r²SCAN shifted to the HSE06 gap run on Ba9Nb2O(CN2)N8 (P-1) finished: n(589 nm) at 42° from the a axis = 2.42, RI at 589 nm (vibration direction 52° from b) = 2.43, n(589 nm) at 29° from c = 2.53
r²SCAN+U+rVV10 run on Na2MnBr2Cl2 (Cmmm) finished: effective electron mass in the c direction = 0.70 m0
r²SCAN run on Ru2Gd (P63/mmc) finished: DOS(E_F) = 0.97 per eV per atom
r²SCAN+U shifted to the HSE06 gap run on CeTlLi2Br6 (R3) finished: n_o(589 nm) = 1.83, n (E ∥ c, λ = 589 nm) = 1.81
r²SCAN run on Mg2NaIO6 (Pnnm) finished: E_above_hull = 0.0 meV atom⁻¹, cohesive energy (E_coh) = 4.02 eV/atom, calculated density = 4.27 g/cm^3, formation energy per atom including spin-orbit coupling = -1.728 eV/atom
HSE06 run on LiNiO2 (C2/m) finished: theoretical band gap = 2.15 eV; vs experiment: LiNiO2 (R-3m): band gap = 0.4 eV (powder)
r²SCAN run on Ta2NbRu (P4/mmm) finished: free-carrier plasma frequency = 5.77 eV, square root of the mean-square Fermi velocity = 6.98 ×10⁵ m/s, interconnect figure of merit ρλ = 10.8 ×10⁻¹⁶ Ω m², lowest plasma frequency ω_p = 5.73 eV, highest plasma frequency ω_p in any direction = 5.78 eV, ρλ product along the best axis = 10.6 ×10⁻¹⁶ Ω m²
r²SCAN run on Ca8Au2Bi (C2/m) finished: average Bader volume per Ca atom = 20.0 Å³, average Bader volume per Au atom = 64.9 Å³, average Bader volume per Bi atom = 69.7 Å³
r²SCAN run on Cu4O9P2 (P-1) finished: P–O nearest-neighbor distance = 1.52 Å, Cu–O nearest-neighbor distance = 1.90 Å
r²SCAN run on ScZnCaNaSi4O12 (C2) finished: Si–O nearest-neighbor distance = 1.59 Å, Sc–O nearest-neighbor distance = 2.03 Å, Zn–O nearest-neighbor distance = 2.04 Å, Ca–O nearest-neighbor distance = 2.34 Å, Na–O nearest-neighbor distance = 2.39 Å
r²SCAN+rVV10 shifted to the HSE06 gap run on Ba3NCl3 (C2/m) finished: theoretical absorption onset relative to the band gap = 0.36 eV, direct absorption edge (α = 10 μm⁻¹) = 3.59 eV, α_direct at λ = 589 nm = 0.00 per μm, η_max of an ideal 0.5 μm thick solar cell (direct transitions only) = 4.5 %
r²SCAN+rVV10 run on SrSn2Cl6·5H2O (C2/c) finished: volume per atom = 14.7 Å³ per atom